DFT results

Q: What does PBE+D3 give for Gd$_3$Ga$_5$O$_{12}$ garnet?
A: The incompressibility is 159 GPa.
When it is measured, the bulk modulus is 173.02 GPa (garnet, single crystal, 293 K, Hill average of single-crystal constants, adiabatic, ultrasonic pulse).

Task: estimate the BLYP result for orthorhombic FeSe$_2$.
Answer: incompressibility 97 GPa
As measured, it has a bulk modulus of 121.6 GPa (marcasite type (ferroselite), single crystal, 298 K, second-order Birch-Murnaghan fit to 46 GPa, X-ray diffraction under pressure).

Q: What does PBE+D3, Reuss's bound, as under hydrostatic pressure give for stibnite (Sb$_2$S$_3$)?
A: The incompressibility is 31 GPa.
When Sb2S3 (Pnma) is measured, the bulk modulus is 27.2 GPa (300 K, synchrotron powder XRD).

Q: What does BEEF-vdW give for cubic Nb$_3$Sn?
A: The incompressibility is 163 GPa.
Experimentally, it has a bulk modulus of 160 GPa (300 K).

Q: What does HSE06 give for fcc Ir?
A: The incompressibility is 399 GPa.
As measured, Ir (Fm-3m) has a bulk modulus of 370.37 GPa (cubic, 298 K).

Q: What does r2SCAN+D4 give for B2 TiCo (Pm-3m)?
A: The incompressibility is 164 GPa.
In experiments on TiCo (Pm-3m), the bulk modulus is 154 GPa.

Task: estimate the rVV10 result for Mn$_3$O$_4$ (I4$_1$/amd, #141).
Answer: incompressibility 127 GPa
When it is measured, the bulk modulus is 134 GPa (tetragonal spinel, powder, high-pressure XRD).

Q: What does revPBE give for antifluorite Be$_2$C?
A: The incompressibility is 195 GPa.

Task: estimate the r2SCANh result for B2 RuAl (Pm-3m, #221).
Answer: incompressibility 230 GPa
Measurements on it find a bulk modulus of 208 GPa.

Q: What does LDA give for spessartine (Mn$_3$Al$_2$Si$_3$O$_{12}$)?
A: The incompressibility is 182 GPa.
As measured, it has a bulk modulus of 174.2 GPa (spessartine).

Q: What does MS2 give for zircon-type LuPO$_4$?
A: The incompressibility is 165 GPa.
In the lab, LuPO4 (I41/amd) shows a bulk modulus of 169.3 GPa (Hill average of elastic constants measured by Brillouin scattering).

Q: What does LDA give for AlB2-type ScB$_2$?
A: The incompressibility is 212 GPa.
Experiment gives ScB2 (P6/mmm) a bulk modulus of 196 GPa (powder, high-pressure X-ray diffraction).

Q: What does vdW-DF2 give for B1 NaF?
A: The incompressibility is 50 GPa.
As measured, it has a bulk modulus of 48.5 GPa.

Task: estimate the OFR2 result for zinc blende AlAs (F-43m, #216).
Answer: incompressibility 75 GPa
Experimentally, it has a bulk modulus of 77.2 GPa.

Task: estimate the r2SCAN+D4 result for orthorhombic InVO$_4$.
Answer: incompressibility 88 GPa
As measured, InVO4 (Cmcm) has a bulk modulus of 69 GPa (powder, synchrotron X-ray diffraction in a diamond-anvil cell).

Q: What does LDA give for NaI (Fm-3m)?
A: The incompressibility is 21 GPa.
Measurements on it find a bulk modulus of 14.87 GPa (NaCl structure, ultrasonic).